Relaxed structures from a DFT study of Mg on Ga's site in GaN (P63mc)

They can include metastable forms and reference structures, such as a clean host or a free molecule. Learned potentials proposed many of the starting structures, and made any amorphous part.

A periodic cell (Ga35MgN36, charge +1, net moment 2 μB), relaxed in DD-RSH-CAM with forces of up to 0.14 eV/Å left:
72
Lattice="9.5516 0 0 4.7758 8.2719 0 0 0 10.3689" pbc="T T T"
Ga 6.341 1.892 0.018
Ga 4.788 4.603 0.001
Ga 12.76 7.299 0.015
N 3.195 1.843 1.945
N 11.155 4.598 1.947
N 6.379 7.349 1.95
N 9.565 7.357 1.946
N 6.372 1.847 1.954
N 4.784 4.597 1.953
N 7.965 4.604 1.951
N 12.748 7.348 1.954
N 9.559 1.839 2.141
Ga 1.657 0.886 2.607
Ga 4.78 0.92 2.59
Ga 7.912 0.889 2.612
Ga 3.195 3.681 2.594
Ga 6.376 3.691 2.6
Ga 9.558 3.744 2.611
Ga 4.793 6.43 2.598
Ga 7.973 6.439 2.589
Ga 11.149 6.433 2.59
N 4.788 0.925 4.539
N 3.198 3.684 4.543
N 6.378 3.688 4.545
N 4.791 6.435 4.544
N 7.975 6.441 4.54
N 11.157 6.44 4.539
N 1.605 0.924 4.553
N 7.971 0.923 4.557
N 9.564 3.684 4.557
Ga 9.566 1.846 5.184
Ga 3.204 1.851 5.179
Ga 6.367 1.856 5.172
Ga 4.786 4.6 5.185
Ga 7.962 4.609 5.183
Ga 11.166 4.605 5.181
Ga 6.381 7.346 5.181
Ga 12.751 7.34 5.173
Ga 9.564 7.359 5.175
N 3.19 1.839 7.128
N 6.367 1.846 7.123
N 4.78 4.595 7.141
N 7.965 4.599 7.13
N 11.15 4.595 7.13
N 12.744 7.343 7.123
N 6.376 7.35 7.127
N 9.56 7.354 7.13
N 9.556 1.837 7.155
Ga 7.949 0.909 7.708
Ga 1.614 0.907 7.77
Ga 4.782 0.919 7.754
Ga 3.188 3.676 7.77
Ga 6.377 3.684 7.766
Ga 9.555 3.697 7.776
Ga 4.788 6.434 7.765
Ga 7.969 6.436 7.766
Ga 11.149 6.433 7.758
N 7.834 0.843 9.682
N 1.673 0.875 9.713
N 4.802 0.92 9.714
N 3.199 3.684 9.728
N 6.381 3.695 9.726
N 9.555 3.763 9.717
N 4.798 6.437 9.725
N 7.982 6.445 9.718
N 11.158 6.446 9.717
Mg 9.586 1.861 10.265
Ga 3.2 1.851 10.363
Ga 7.973 4.624 10.362
Ga 11.158 4.601 10.361
Ga 6.4 7.345 10.362
Ga 9.565 7.355 10.363
